Formula	Space group	Case	Functional	Result	experimental value
CaSc2S4 (calcium scandium sulfide)	Pnma	-	r²SCAN+rVV10	net magnetization 0.00 Bohr magnetons per atom	-
SrTa2O6 (strontium tantalum oxide)	C2/c	-	r²SCAN+rVV10	calculated energy band gap 3.89 eV	SrTa2O6 (Pnma): band gap = 4.4 eV (powder, diffuse-reflection absorption spectroscopy)
chalcopyrite As2CdSi	-	-	DFT-HSE06	lattice contribution to the thermal conductivity at 300 K, maximum over all directions (Boltzmann transport, HSE06) 8.74 W/(m·K)	-
Ti-Fe compound TiFe7	Pmmm	-	DFT-r2SCAN	site magnetic moment (max.) 2.80 μB; J_s 1.92 T; magnitude of the spin polarization at the Fermi level 50 %	-
ZnAlSbTe	R3m	(11-20) surface	DFT-r2SCAN	ionization potential 5.23 eV	-
Al7BN8	Cm	-	r²SCAN with the gap of HSE06, with independent particles	highest principal refractive index n_max (450 nm) 2.10	-
Lu3Ga5O12	Ia-3d	-	DFT-r2SCAN	volume per atom 11.3 A^3/atom	-
lithium niobite (LiNbO2)	-	-	the Bethe-Salpeter equation (on r²SCAN's bands)	BSE-calculated electron–hole binding energy of the lowest-lying spin-singlet exciton 0.179 eV; E(S_1) − E(T_1) 55.8 meV; oscillator strength of the first bright exciton along its strongest polarization direction 2.9 per nm³; total oscillator strength f_tot of the first bright exciton 1.96 per nm³; energy difference ΔE between the first non-dark singlet state and the lowest singlet state 0.000 meV; first bright exciton energy above S_1 0.000 meV	-